Computed values

compound & space group & case & experimental value & theory & remark & result \\
\hline
LuScSi2O7 & C2, #5 & at 8 GPa & - & r2SCAN & doubtful & conduction-band effective mass 2.00 m₀ \\
sphalerite-type copper(I) fluoride & - & - & - & PBEsol & - & DOS near EF (about ±0.2 eV) 1.327 states/eV per atom; mean carrier speed at the Fermi energy 0.929 10⁵ m/s; relative energy vs. the I4/mmm polymorph 77.94 meV atom⁻¹ \\
tin dioxide & P3221, #154 & - & SnO2 (P42/mnm): Poisson's ratio = 0.29 (298 K), transverse speed of sound = 3.81 km/s; SnO2 (rutile, P42/mnm): longitudinal speed of sound = 7.02 km/s, Debye temperature = 554.8 K (298 K, from elastic constants, Hill average of measured single-crystal constants) & PBE & - & c33 43.79 GPa; c44 7.19 GPa; Poisson's ratio νH in the Hill approximation 0.315; polycrystalline longitudinal elastic wave velocity vl 2.317 km/s; transverse sound velocity vt of the polycrystalline aggregate 1.205 km/s; θD^el 152.2 K \\
β-copper(I) chloride & - & +1% biaxial strain in the (0001) plane, other dimensions held & - & PBE & - & mean nearest-neighbour distance 2.361 angstrom; shortest bond length from Cu to its first coordination sphere 2.361 angstrom; longest Cu–neighbour distance in the first coordination sphere 2.376 angstrom \\
ZrRu2Nb2N5 & Imm2 & - & - & PBE & - & a-axis lattice constant 3.257 angstrom; cell parameter along the b axis 4.380 angstrom; length of lattice vector c 14.88 angstrom; mass per unit volume 8.593 g/cm³; mean nearest-neighbour distance 2.160 angstrom \\
Mn2FePd9 & P4/mmm & - & - & SevenNet-0 (machine-learned potential) & - & G_Hill 36.09 GPa; Young's modulus E in the Hill approximation 97.24 GPa; c11 131.7 GPa; c12 95.60 GPa; c13 93.85 GPa; c33 125.5 GPa \\
barium copper oxide (BaCu2O2) & I41/amd, #141 & -4.5% biaxial strain in the (100) plane & - & PBE & - & conduction-band effective mass 0.33 m₀ \\
ordered Mg0.25Zn0.75S & Pm, #6 & -2.4% uniaxial strain along [010] & - & PET-OMat-S (machine-learned potential) & - & mean atomic volume 21 A^3/atom \\
ordered Na0.5Li0.5InSe2 & C2221, #20 & - & - & PBEsol & - & mean atomic volume 29 A^3/atom \\
ScIn2BN4 & P3m1 & - & - & HSE06 & - & theoretical bandgap energy 1.7 eV \\
ordered Sn0.25Si0.75 & P-4m2, #115 & - & - & GFN1-xTB (tight binding) & without LO-TO splitting & maximum zone-center phonon frequency (no LO-TO splitting) 454 1/cm \\
tetragonal barium titanate & - & at 2 GPa & BaTiO3 (P4mm) at ambient pressure: smallest direct gap = 3.05 eV (298 K, optical absorption) & PBEsol+U & doubtful & theoretical direct band gap 2.205 eV \\
ordered In0.5Ga0.25Al0.25Sb & I-4, #82 & - & - & PET-OMat-S (machine-learned potential) & - & heat of formation -0.1 eV atom⁻¹ \\
Mn-Fe-Pd-Ni compound MnFe2Pd3Ni6 & Pmm2, #25 & - & - & MACE-MPA-0 (machine-learned potential) & - & G_Hill 86.24 GPa; Young's modulus E in the Hill approximation 222.7 GPa; Poisson's ratio νH in the Hill approximation 0.291; polycrystalline longitudinal elastic wave velocity vl 5.633 km/s; transverse sound velocity vt of the polycrystalline aggregate 3.058 km/s; θD^el 436.8 K \\
Ta & Im-3m & - & - & r2SCAN & - & DOS near EF (about ±0.2 eV) 1.263 states/eV per atom; mean carrier speed at the Fermi energy 6.131 10⁵ m/s \\
Hg3Zn3STe5 & P3m1, #156 & - & - & PBE & doubtful: it includes the strain energy of another functional's geometry & heat of formation -0.3 eV atom⁻¹ \\